r²SCAN predicts that IrAl4Ge [I4_1/amd] has a volume of 18 Å^3/atom. r²SCAN predicts that La2Ru3 [Fdd2] has a volume of 22 Å^3/atom. r²SCAN gives YMnSiN [P4/nmm] a volume of 14 Å^3/atom. r²SCAN predicts that Sc6RuPt5 [Cmmm] has a volume of 17 Å^3/atom. When Cs2GeF6 (Fm-3m) is measured, the volume is 20.18 Å³/atom (diffraction). r²SCAN predicts that Cs2GeF6 [Fm-3m] has a volume of 20 Å^3/atom. r²SCAN predicts that IrPd2Pt [P4mm] has a volume of 15 Å^3/atom. r²SCAN predicts that Ba6SrCa5 [Cmmm] has a volume of 56 Å^3/atom. r²SCAN gives SmPtGe [Pnma] a volume of 20 Å^3/atom.